First-principles data

## Be2SiO4 (beryllium orthosilicate) (R-3, rhombohedral)
r²SCAN results
elastic constant C33: 397 GPa
elastic constant C44: 91.0 GPa
elastic constant C66: 95.9 GPa
expt.: C33 = 391 GPa, C44 = 91.4 GPa

## C15 Fe2Zr
revPBE+D3 results
elastic constant C33: 247 GPa
elastic constant C44: 92.4 GPa
elastic constant C66: 92.4 GPa

## cubic sodium monosulfide
LAK results
elastic constant C33: 61.9 GPa
elastic constant C44: 22.6 GPa
elastic constant C66: 22.6 GPa
expt.: C44 = 21.3 GPa (antifluorite)

## hcp elemental magnesium
OFR2 results
elastic constant C33: 76.0 GPa
elastic constant C44: 22.1 GPa
elastic constant C66: 20.1 GPa
expt.: C33 = 58.7 GPa (hexagonal, single crystal), C44 = 16.7 GPa (hcp, single crystal, 298 K), C66 = 17 GPa (single crystal)